Calculated properties

Q: What does HSE give for Na2TlPS4 (I-42m)?
A: The length of lattice vector a is 7.054 Å, the unit cell dimension c is 8.148 Å, the D_calc is 3.355 g cm⁻³ and the mean nearest-neighbor separation is 2.390 Å.

Q: What does r²SCAN give for AgLuSi (P-62m)?
A: The length of lattice vector a is 6.909 Å, the unit cell dimension c is 4.119 Å, the D_calc is 9.096 g cm⁻³ and the mean nearest-neighbor separation is 2.727 Å.
As measured, AgLuSi (P-62m) has a = 6.923, c = 4.11 Å.

Task: estimate the r²SCAN result for Ag3V (Pm-3m).
Answer: length of lattice vector a 4.107 Å, D_calc 8.978 g cm⁻³ and mean nearest-neighbor separation 2.904 Å

Task: estimate the r²SCAN result for PdY (Cmcm).
Answer: length of lattice vector a 3.748 Å, unit-cell edge length b 10.50 Å, unit cell dimension c 4.550 Å, D_calc 7.247 g cm⁻³, mean nearest-neighbor separation 2.904 Å and smallest separation between any palladium atom and another atom 2.892 Å

Q: What does r²SCAN give for Ga2SeY2 (R-3m) (+1.5% (0001) biaxial strain)?
A: The length of lattice vector a is 4.172 Å, the unit cell dimension c is 22.62 Å, the D_calc is 5.791 g cm⁻³, the mean nearest-neighbor separation is 2.771 Å, the shortest Ga nearest-neighbour distance is 2.483 Å and the longest Ga–X distance (X = first-shell neighbor) is 2.483 Å.

Q: What does GGA-PBEsol give for YUBi2 (P4/mmm)?
A: The length of lattice vector a is 4.415 Å, the unit cell dimension c is 6.225 Å, the D_calc is 10.20 g cm⁻³ and the mean nearest-neighbor separation is 3.112 Å.

Task: estimate the GGA-PBEsol result for Fe3OPt (Pm-3m) (all spins aligned parallel).
Answer: length of lattice vector a 3.824 Å, D_calc 11.25 g cm⁻³ and mean nearest-neighbor separation 2.070 Å

Task: estimate the HSE result for Cu3KRb2Sb2 (R-3m).
Answer: length of lattice vector a 6.306 Å, unit cell dimension c 22.03 Å, D_calc 4.230 g cm⁻³ and mean nearest-neighbor separation 2.998 Å

Q: What does HSE give for MoS6SrW (C2)?
A: The length of lattice vector a is 5.940 Å, the unit-cell edge length b is 10.64 Å, the unit cell dimension c is 6.782 Å, the D_calc is 4.374 g cm⁻³ and the mean nearest-neighbor separation is 2.384 Å.

Q: What does GGA-PBEsol give for Se3Sr4 (R-3m)?
A: The length of lattice vector a is 4.349 Å, the unit cell dimension c is 42.90 Å, the D_calc is 4.164 g cm⁻³ and the mean nearest-neighbor separation is 3.076 Å.

Task: estimate the r²SCAN result for RuV10 (C2/m) (-1% (001) biaxial strain).
Answer: length of lattice vector a 12.10 Å, unit-cell edge length b 4.197 Å, unit cell dimension c 6.510 Å, D_calc 7.026 g cm⁻³, mean nearest-neighbor separation 2.514 Å and shortest V nearest-neighbour distance 2.468 Å

Q: What does r²SCAN give for BaO6Pb2Ti (P4mm)?
A: The length of lattice vector a is 4.002 Å, the unit cell dimension c is 9.190 Å, the D_calc is 7.847 g cm⁻³ and the mean nearest-neighbor separation is 2.124 Å.

Task: estimate the GGA-PBEsol result for Co4Fe5Pt (P4/mmm) (+3.6% uniaxial deformation along [001]).
Answer: length of lattice vector a 2.712 Å, unit cell dimension c 15.65 Å, D_calc 10.24 g cm⁻³, mean nearest-neighbor separation 2.447 Å, shortest Pt nearest-neighbour distance 2.673 Å and longest Pt–X distance (X = first-shell neighbor) 2.712 Å

Task: estimate the r²SCAN result for triclinic CuO4W (+1.2% (001) biaxial strain).
Answer: length of lattice vector a 4.748 Å, unit-cell edge length b 4.955 Å, unit cell dimension c 5.814 Å, D_calc 7.647 g cm⁻³, mean nearest-neighbor separation 1.858 Å and shortest W nearest-neighbour distance 1.788 Å
Experiment gives CuO4W (triclinic cuproscheelite, P-1) a = 4.709, b = 5.845, c = 4.884 Å (powder x-ray diffraction, on the paper's own axes). Experiment gives unstrained CuO4W (P-1) a density of 7.5 g/cm³ (298 K).

Task: estimate the r²SCAN result for AsC2Hf4Se (P-6m2).
Answer: length of lattice vector a 3.427 Å, unit cell dimension c 12.39 Å, D_calc 11.75 g cm⁻³, mean nearest-neighbor separation 2.418 Å, shortest Se nearest-neighbour distance 2.761 Å and longest Se–X distance (X = first-shell neighbor) 2.761 Å

Task: estimate the HSE06+D3 result for Sc6S2Se2Te5 (C2/m) (at 0.5 GPa).
Answer: length of lattice vector a 20.50 Å, unit-cell edge length b 3.952 Å, unit cell dimension c 10.28 Å, D_calc 4.653 g cm⁻³, mean nearest-neighbor separation 2.679 Å and shortest Sc nearest-neighbour distance 2.449 Å